crystal, symmetry, case, method, remark, result, observed
Al2Fe3Si4, "Cmcm, orthorhombic", -, r2SCAN+D4, -, formation energy -0.29 eV/atom, -
Tl3AsS4, Pnma, on the r2SCAN+rVV10 structure, r2SCAN0, -, calculated band gap 3.04 eV, band gap = 1.8 eV
rock-salt CaO, Fm-3m, -, AM05, -, TO phonon at Γ 263 cm⁻¹, zone-centre TO phonon = 295 cm⁻¹
Cl3CsIn, "I4/m, tetragonal", -, DFT (PBEsol), -, formation energy -1.51 eV/atom, -
FeB-type BMn, "Pnma, orthorhombic", -, DFT-LDA, -, spin moment of Mn 1.43 μB, -
rock-salt BaSe, "Fm-3m, cubic", on the r2SCAN+rVV10 structure, "G0W0 and the Bethe-Salpeter equation, for the lowest exciton, which may be dark or indirect", "estimated for the indirect exciton, with the direct one at 3.56 eV", calculated optical gap 3.35 eV, "band gap = 3.42 eV (NaCl type, single crystal, 2 K, indirect, X conduction band to Gamma valence band)"
ilmenite MgO3Ti, -, on the r2SCAN structure, HSE06 with spin-orbit coupling, -, calculated least direct gap 5.33 eV, band gap = 3.7 eV (geikielite)
Ag2O2Pd, "Immm, orthorhombic", on the r2SCAN structure, G0W0@HSE06, -, calculated band gap 1.32 eV, -
MgSe4SnSr, "Fdd2, orthorhombic", -, AM05, -, lattice constant a 21.768 Å; lattice constant b 22.066 Å; lattice constant c 13.396 Å, "a = 21.76, b = 21.858, c = 13.406 Å (293 K, diffraction, on the paper's own axes)"
AsGa, -, on the r2SCAN structure, GLLB-SC, -, calculated least direct gap 0.98 eV, "band gap = 1.42 eV (zincblende, 300 K, spectroscopic ellipsometry)"
Eu2O6S, "C2/c, monoclinic", -, vdW-DF3-opt2, -, net magnetic moment 1.33 μB/atom, -
Ga3Nb5, "I4/mcm, tetragonal", -, HSE06 hybrid DFT, -, lattice constant a 10.293 Å; lattice constant c 5.048 Å, "a = 10.306, c = 5.07 Å (W5Si3 type)"